First-principles data

ordered In0.2Ga0.2Al0.6As (R3m, no. 160), keeping the InGaAl3P5 lattice
functional: HISS
computed band gap: 1.59 eV

BaCaS2O8 (R-3)
functional: DD-r2SCANH
computed band gap: 10.45 eV

Cu2SnTe3 (Imm2, no. 44), +2% (010) biaxial strain
functional: LDA
computed band gap: 0.00 eV

gray selenium, +0.8% (11-20) biaxial strain
functional: HSE06+D3(BJ)
computed band gap: 1.54 eV
lab value: unstrained Se (hexagonal, P3121): band gap 1.74 eV (300 K)

RbBeAs (P-6m2, no. 187)
functional: PBEsol
computed band gap: 0.76 eV

WCo2Cu (I4/mmm, no. 139), keeping the WRh2Cu lattice
functional: HSE06
computed band gap: 0.00 eV

AuAlS2 (I-42d, no. 122)
functional: r2SCAN+D3(BJ)
computed band gap: 1.33 eV

Na3AgI3Br (Pm-3m, no. 221)
functional: HSE06
computed band gap: 2.06 eV

TiNbZn2 (P4/mmm, no. 123), uniaxial [100] strain of +2%
functional: HSE12
computed band gap: 0.00 eV

Al3B2Sb5 (Imm2, no. 44)
functional: r2SCANh
computed band gap: 0.94 eV

PbZn4SSe4 (R3m, no. 160)
functional: HSE12s
computed band gap: 1.16 eV

TaMo2 (Cmcm)
functional: r2SCAN+rVV10
computed band gap: 0.00 eV

ScTlS2 (R-3m, no. 166)
functional: HSE03
computed band gap: 1.17 eV
lab value: ScTlS2 (P63/mmc): band gap 1.51 eV (optical)

spinel zinc gallate (Fd-3m, no. 227)
functional: HSE06
computed band gap: 4.41 eV

ordered K0.5Cs0.5MgAs (P4mm, no. 99)
functional: LDA
computed band gap: 1.12 eV

ordered Si0.5Ge0.1Sn0.4 (I-4m2, no. 119), under 4 GPa pressure
functional: r2SCAN+rVV10
computed band gap: 0.39 eV

Zn5Se3STe (Cm), +1% biaxial strain in the (001) plane
functional: vdW-DF3-opt1
computed band gap: 0.86 eV

NaNiCl3 (R-3, no. 148)
functional: HSE06
computed band gap: 4.42 eV

InBiCl6 (P312, no. 149)
functional: HSE06+D3
computed band gap: 4.54 eV

CsAlSe2 (Ama2, no. 40)
functional: TPSSh
computed band gap: 3.76 eV

TaV2MoO6 (R3), at 7.5 GPa
functional: optB88-vdW+U
remark: doubtful
computed band gap: 1.18 eV

CuC2N2Se2 (P-1)
functional: HSE06+D3(BJ)
computed band gap: 1.37 eV

SrCuAs (P-6m2, no. 187)
functional: BEEF-vdW
computed band gap: 0.00 eV

cubic magnesium hexafluorozirconate
functional: GW (G0W0 from r2SCAN)
computed band gap: 11.44 eV

germanium (Ge) (Cmcm, no. 63)
functional: HSE06
computed band gap: 0.00 eV

Ta5Fe (P4/mmm, no. 123)
functional: HSEsol
computed band gap: 0.00 eV

SrPtNi (Imma, no. 74)
functional: HSE06
computed band gap: 0.00 eV

PtCu2 (I4/mmm)
functional: HSE06
computed band gap: 0.00 eV

K2NaI2Br (Immm, no. 71)
functional: vdW-DF-cx
computed band gap: 3.95 eV

Ta4Al3 (P6/mmm, no. 191)
functional: HSEsol
computed band gap: 0.00 eV

Ca2H3Br (P-3m1, no. 164)
functional: optB88-vdW
computed band gap: 1.78 eV

ordered SnS0.2Se0.4Te0.4 (R3m, no. 160)
functional: PBE0
computed band gap: 0.73 eV